Calculated properties

Formula  Symmetry  Case  Method  Remark  Result  observed
PZT 50/50  Imm2, No. 44  -  DFT-PBE  -  effective mass of electrons 0.94 m₀  -
hexagonal gallium(III) nitride  -  +4.5% biaxial (0001) strain at constant perpendicular cell length  Tersoff (force field)  -  strain energy per atom 64.85 meV per atom; mean in-plane stress σ∥ (positive = tensile) 18.35 GPa  -
SiZrN2  P4/mmm, No. 123  -  PET-OMAD-S (machine-learned potential)  -  lowest q = 0 optical phonon frequency ν_opt (minus sign if imaginary) -352.4 1/cm  -
Sr2Sn2As3Cl3  Cm  -2.25% biaxial strain in the (100) plane  rev-vdW-DF2  -  strain energy per atom 4.508 meV per atom; mean in-plane stress σ∥ (positive = tensile) -1.104 GPa  -
Lu2InGaSe6  P-6m2  at 1.5 GPa  DFT-PBEsol  -  lattice parameter a 4.309 Å; c-axis lattice parameter 16.02 Å; ρ_calc 6.501 g/cm^3; ⟨dNN⟩ 2.622 Å; minimum first-shell distance around In 2.488 Å; longest In–neighbour distance in the first coordination sphere 2.766 Å  -
NbNO  I41md, No. 109  ε_biax = +3% in the (001) plane  GW (G₀W₀@PBE)  -  calculated energy gap 1.63 eV  NbNO (P21/c): band gap = 2.1 eV (film)
ZnMnTe2  R-3m, No. 166  -  DFT-PBEsol  -  total magnetic moment per atom 0.95 μB/atom  -
Cs2Sn2Cl3Br3  P4mm  -  DFT (LDA)  -  calculated energy gap 0.74 eV  CsSnCl1.5Br1.5 (alloy, Pm-3m): band gap = 2.26 eV (diffuse reflectance)
FeMgO2  C2/m  -  DFT-PBE  not the ground state  total magnetic moment per atom 0.00 μB/atom  -
NiCoFe2  P2/m, No. 10  -1% [010] uniaxial strain  DFT-PBEsol  -  lattice parameter a 2.412 Å; lattice constant b 3.891 Å; c-axis lattice parameter 4.716 Å; ρ_calc 8.761 g/cm^3; ⟨dNN⟩ 2.397 Å; minimum first-shell distance around Ni 2.412 Å  -
CaSrO2  P4/mmm  -  DFT (LDA)  -  calculated energy gap 0.63 eV  -
TiZrSr2O6  Amm2, No. 38  -  DFT-PBE  doubtful  reciprocal of the direction-averaged inverse hole effective mass 1.431 m₀  -
wurtzite mercuric sulfide  P63mc, No. 186  -  DFT-r2SCAN  -  lattice parameter a 4.201 Å; c-axis lattice parameter 6.855 Å; ρ_calc 7.374 g/cm^3; ⟨dNN⟩ 2.569 Å  HgS (cinnabar (α, hexagonal), P3121): density = 8.18 g/cm³
Ta2NbC3  Immm  -3.6% uniaxial strain along [100]  MACE-MPA-0 (machine-learned potential)  -  V/N 11.1 A^3/atom  -
zinc-blende SiGe  -  -  PET-OMat-S (machine-learned potential)  -  V/N 21.9 A^3/atom  -
Pt5Ge2Si3  P4/mmm, No. 123  -  DFT-PBEsol  -  E_f -0.27 eV/atom  -